cubic MgNbOsGa (space group F-43m) / PET-MAD-S 1.6+D3(BJ) (machine-learned potential) / cell volume per atom: 15.2 Å^3/atom
AlAsO4 (space group I41md) / GGA-PBEsol / cell volume per atom: 9.2 Å^3/atom; vs measured: AlAsO4 (P3121): volume = 13.61 Å³/atom (173 K, diffraction)